When Ti2Pd2GeSi in No. 160 ((0001) plane strained biaxially by +2.4%) is calculated with PBEsol, the V/N is 17.2 Å³ per atom.
When Ga4P3As in Amm2 is calculated with LDA, the V/N is 20.3 Å³ per atom.
When the Pd-Sn compound Pd3Sn in No. 59 is calculated with r²SCAN+rVV10, the V/N is 15.8 Å³ per atom. As measured, Pd3Sn (Pm-3m) has a volume of 15.61 Å³/atom (diffraction).
When Pb3Ge7 in R3m is calculated with PET-OMAD-S (machine-learned potential), the V/N is 27.1 Å³ per atom.
We ran PET-OMat-S (machine-learned potential) on the lutetium molybdenum silicide LuMo2Si2 in No. 139 and found that its V/N is 17.2 Å³ per atom.
We ran r²SCAN+D3(BJ)-ATM+SOC on CsK2AsO4 in No. 121 (at a pressure of 5 GPa) and found that its V/N is 17.8 Å³ per atom.
We ran r2SCAN on Nb4GePN2 in No. 187 and found that its V/N is 13.8 Å³ per atom.
We ran HSE06 on the Ni-Rh-Zr compound Ni3RhZr8 in No. 89 and found that its V/N is 18.6 Å³ per atom.
When the yttrium nickel telluride Y2Ni2Te in No. 187 ((0001) plane strained biaxially by -2%) is calculated with SevenNet-0 (machine-learned potential), the V/N is 21.9 Å³ per atom.
When the Mg-Sc-Zn-Ag compound Mg4Sc4ZnAg in No. 65 is calculated with PBEsol (remark: doubtful: it relaxed to a cell whose proportions differ from the given one's by over 8%), the V/N is 21.2 Å³ per atom.
We ran PBEsol on SiGe in No. 199 and found that its V/N is 19.3 Å³ per atom.
When the Ta-W compound TaW4 in No. 87 is calculated with HISS, the V/N is 16.1 Å³ per atom.